Computed values

At the PBE+D3(BJ) level, the neutral point defect Li$_\text{i}$ in trigonal HfSe$_2$Te$_2$Zr (No. 156) (supercell size: 24 atoms, reference: pure elements) shows a defect formation energy of -1.62 eV.

According to GGA-PBEsol, cubic AsGa$_4$P$_3$ (No. 215) has a theoretical density of 4.482 g/cm³, a ⟨d$_{NN}$⟩ of 2.371 angstrom, a lattice parameter a of 5.491 angstrom, an average distance from As to its 4 nearest neighbors of 2.420 angstrom and an average distance from P to its 4 nearest neighbors of 2.364 angstrom.

At the r²SCAN level, Ga substituting for Cd in a sheet of CdBr2 (1 in 12) shows an IP of 5.58 eV.

At the GGA-PBEsol level, LaZnPt4 (Cmmm) shows an average distance from Pt to its 6 nearest neighbors of 2.677 angstrom.

According to GGA-PBEsol, the (11-20) surface of Ru2N (R-3m) (4.1 Å film) has an electron work function of 5.21 eV.

According to MACE-MPA-0 (machine-learned potential), monoclinic MoP$_4$ (No. 15) has a cell volume per atom of 16.0 Å3/atom.

According to r²SCAN, triclinic Bi$_2$MnSe$_4$ (No. 2) (remark: not the ground state) has a theoretical largest gap near E$_F$ of 0.960 eV and a theoretical electronic gap between occupied and empty levels of 0.960 eV.

According to GGA-PBEsol, the (0001) face of omega-Ti (10.3 Å thick film) has a ⟨d$_{NN}$⟩ of 2.670 angstrom, a separation of the film's two opposite outermost atomic planes of 8.082 angstrom and a shortest interatomic contact of 2.602 angstrom.

According to optB88-vdW, the neutral point defect Sc$_\text{In}$ (site 2 of 3) in orthorhombic InN$_2$Sc (No. 38) (supercell size: 24 atoms, reference: pure elements) (remark: doubtful: it includes the strain energy of another functional's geometry) has a defect formation energy of -4.88 eV.

According to rev-vdW-DF2, InGaS2 (P-3m1) has a theoretical lowest direct bandgap of 0.854 eV.

At the optB88-vdW level, tetragonal CGeSi$_2$ (No. 115) shows a theoretical bandgap energy of 0.00 eV.

At the revPBE level, monoclinic HfSi$_8$Ti$_2$V (No. 8) (remark: doubtful: it includes the strain energy of another functional's geometry) shows a ΔE$_f$ of -0.43 eV atom⁻¹.

At the LDA level, the point defect Al$_\text{Hg}$ in monoclinic Cs$_2$HgS$_2$ (No. 14) (site fraction 1/6) (remark: doubtful: it includes the strain energy of another functional's geometry) shows a ΔE$_{sub}$ of 0.38 eV.

In the lab, Sr (Fm-3m) shows a volume of 56.32 Å³/atom (diffraction). At the GGA-PBEsol level, hcp Sr shows a cell volume per atom of 52.3 Å3/atom.

At the GGA-PBE level, the (010) surface of La2NiSnO6 (P21/c) (11.6 Å film) shows a CBM depth below vacuum of 4.02 eV.

At the GGA-PBE level, orthorhombic N$_6$P$_2$SnTi (No. 44) shows a theoretical density of 3.804 g/cm³, a ⟨d$_{NN}$⟩ of 1.724 angstrom, a lattice parameter a of 5.436 angstrom, a lattice constant b of 5.824 angstrom, a c-axis lattice parameter of 8.618 angstrom and an average distance from Ti to its 5 nearest neighbors of 1.991 angstrom.